monoclinic GeSi3O8 in C2, monoclinic, +2.4% strain along [010], no Poisson relaxation by SevenNet-l3i5+D3(BJ) (machine-learned potential) → strain energy 1.296 meV/atom, stress along the uniaxial loading direction (positive for tension) 1.228 GPa
cubic rubidium germanium bromide by r²SCAN → E_f -1.29 eV per atom
NbRu in P4/mmm by GGA-PBEsol → mass density 10.40 g/cm³, mean nearest-neighbour distance 2.727 angstrom, unit-cell parameter a 3.028 angstrom, lattice parameter c 3.378 angstrom, shortest Ru–X distance (X any atom) 2.727 angstrom [measured: a = 3.11 Å (β' martensite, tetragonal, intermediate-temperature phase)]
wurtzite cadmium sulfide in P63mc, hexagonal by GGA-PBE → Hill shear modulus 17.50 GPa, VRH Young's modulus 47.37 GPa, single-crystal elastic constant C11 78.87 GPa, single-crystal elastic constant C12 45.05 GPa, single-crystal elastic constant C13 37.71 GPa [measured: shear modulus 15 GPa, Young's modulus 42 GPa, C11 90.7 GPa, C12 50.4 GPa (single crystal, 298 K), C13 46.38 GPa (quoted from Bolef et al.)]
tetragonal Ir2Ca2O5 in P4/mmm, tetragonal by GGA-PBEsol → DOS near E_F (about ±0.2 eV) 0.637 states/eV per atom, spin polarisation near the Fermi level -26.16 %, largest atomic spin magnetic moment 0.452 Bohr magnetons
zinc telluride, uniaxial [001] strain of +0.8% by PBE0 → theoretical direct gap E_g,dir 2.467 eV [measured: unstrained ZnTe (cubic, F-43m): band gap 2.26 eV (300 K)]
LaSi6 in P4/nbm, on the lattice of LaAl6 by GGA-PBEsol → DOS near E_F (about ±0.4 eV) 0.518 states/eV per atom
rhombohedral Si7C6Ge in R3m, rhombohedral by rSCAN → DOS near E_F (about ±0.4 eV) 0.118 states/eV per atom
monoclinic SnZrS4 in C2/m, monoclinic by PBE+D3(BJ) → DOS near E_F (about ±0.2 eV) 0.088 states/eV per atom
rhombohedral CdPbTe2 in R-3m, rhombohedral, +1.5% (0001) biaxial strain by LDA (remark: doubtful) → DOS near E_F (about ±0.2 eV) 0.137 states/eV per atom
tetragonal Ni2CoFeSi8 in P4mm, tetragonal by PET-OMat-S (machine-learned potential) → Hill shear modulus 50.10 GPa, VRH Young's modulus 134.7 GPa, single-crystal elastic constant C11 218.9 GPa, single-crystal elastic constant C12 94.47 GPa, single-crystal elastic constant C13 121.6 GPa, single-crystal elastic constant C33 188.6 GPa
orthorhombic AgAsF4 in Cmmm, orthorhombic by GGA-PBE (remark: doubtful) → m_e* 1.33 m0